MgHg2Zn5Se8 in P3m1; M06-2X; calculated direct gap Eg,dir 3.745 eV
CoAsS4 in C2/m, no. 12; PBEsol+DMFT; calculated bandgap energy 0.63 eV
Bi2GeO5 in Cmc21, no. 36, +2% equibiaxial strain in (001); r2SCAN meta-GGA (remark: without LO-TO splitting); maximum zone-center phonon frequency (no LO-TO splitting) 853 cm⁻¹
CaGeF6 in R-3, no. 148, using the SrGeF6 cell parameters; DFT (PBEsol) (remark: without LO-TO splitting); maximum zone-center phonon frequency (no LO-TO splitting) 632 cm⁻¹
Sb4Se3 in R-3m, no. 166; r²SCAN+D4; average DOS within approximately ±0.4 eV of the Fermi level 0.095 states/eV per atom
rock-salt InP in Fm-3m, no. 225; MS2; average DOS within approximately ±0.2 eV of the Fermi level 0.499 states/eV per atom; average band velocity magnitude at EF 7.076 10⁵ m/s
Ga3BNAs3 in Amm2; DFT (PBEsol) (remark: without LO-TO splitting); maximum zone-center phonon frequency (no LO-TO splitting) 671 cm⁻¹
GaB3As2PSb in Cm, no. 8; PET-OMat-S (machine-learned potential); bulk modulus K 102 GPa
In2AuIrMg4 in P-6m2, no. 187; HSE12s; calculated bandgap energy 0.00 eV
CdZnMg2Li4As4 in I-42m, no. 121; DFT-LDA; formation energy from the elements -0.63 eV atom⁻¹
Nb5TaSi4 in P4/m, no. 83; optB88-vdW; mean atomic volume 16.0 Å³/atom
LiAlCl4 in I-4; DFT (PBEsol) (remark: without LO-TO splitting); maximum zone-center phonon frequency (no LO-TO splitting) 480 cm⁻¹ [experiment: LiAlCl4 (orthorhombic oP12, defect wurtz-stannite type, Pmn21): highest zone-centre phonon 523 cm⁻¹ (powder, FT-Raman)]
AuAsO2 in P21/m; r2SCAN meta-GGA (remark: doubtful: it relaxed to a cell whose proportions differ from the given one's by over 8%); mean atomic volume 15.6 Å³/atom
AgY2NaSe4 in P2/m, no. 10; r2SCAN meta-GGA; lowest zone-center optical phonon frequency (negative if imaginary) 27.14 cm⁻¹
Zn6TiO8 in Fm-3m, -0.75% uniaxial strain along [111]; DFT (PBEsol) (remark: without LO-TO splitting); maximum zone-center phonon frequency (no LO-TO splitting) 611 cm⁻¹
AlGaPd in F-43m, no. 216; vdW-DF3-opt2; lowest zone-center optical phonon frequency (negative if imaginary) 172.9 cm⁻¹
GaSb in P42/mnm; r2SCAN meta-GGA; calculated bandgap energy 0.41 eV [experiment: GaSb (F-43m): band gap 0.67 eV]
Be4SeTe3 in P-4m2, no. 115; HSE06 hybrid DFT; lowest zone-center optical phonon frequency (negative if imaginary) 80.37 cm⁻¹
Pt2S2SeTe in Pm, no. 6; vdW-DF3-opt1; average DOS within approximately ±0.4 eV of the Fermi level 0.268 states/eV per atom
Sr2GaNbO6 in Fm-3m; r2SCAN meta-GGA; density 5.861 g cm⁻³; mean distance to the closest neighbouring atom 2.135 angstrom; cell parameter a 7.893 angstrom; average distance from the Ga site to its 6 nearest neighbors 1.971 angstrom
Ni2YLa2 in Cmmm, no. 65; HSE06 hybrid DFT; lowest zone-center optical phonon frequency (negative if imaginary) 71.43 cm⁻¹
CuMn in P4/mmm, no. 123; WC; net magnetization 0.00 μB/atom
CsIn4I5 in I4/m; HISS+SOC; calculated bandgap energy 2.54 eV
ZrAl2O5 in Cmcm, no. 63, -1% equibiaxial strain in (001); MACE-MPA-0 (machine-learned potential); elastic strain energy 2.036 meV atom⁻¹; half-trace of the in-plane stress tensor (compression negative) -2.839 GPa